First-principles data

PBEsol predicts that Ga2Fe5Si (I4/mmm, tetragonal) (under biaxial strain of +1.5% in the (001) plane, other dimensions fixed) has an avg. NN distance r_NN of 2.417 Å, a minimum distance from Si to its nearest neighbors of 2.397 Å and a largest Si–ligand distance in the first coordination shell of 2.397 Å.
r2SCAN gives A15 AuTa3 (biaxial ε_∥ = -1%, (111) plane) a V/N of 17.6 A^3/atom. Measurements on unstrained AuTa3 (Pm-3n) find a volume of 17.78 Å³/atom (diffraction).
MACE-MPA-0 (machine-learned potential) predicts that ordered ScSe0.2S0.8 (R-3m, rhombohedral) has a frequency of the lowest Γ-point optical mode (negative values denote imaginary frequencies) of 82.85 1/cm.
HSE06 gives ZnCdMg2S4 (P3m1, trigonal) (biaxial ε_∥ = +2.4%, (0001) plane) an a-axis lattice constant of 4.097 Å, a lattice constant c of 25.64 Å, a theoretical density of 3.160 g/cm3, an avg. NN distance r_NN of 2.440 Å, a minimum distance from Zn to its nearest neighbors of 2.356 Å and a largest Zn–ligand distance in the first coordination shell of 2.459 Å.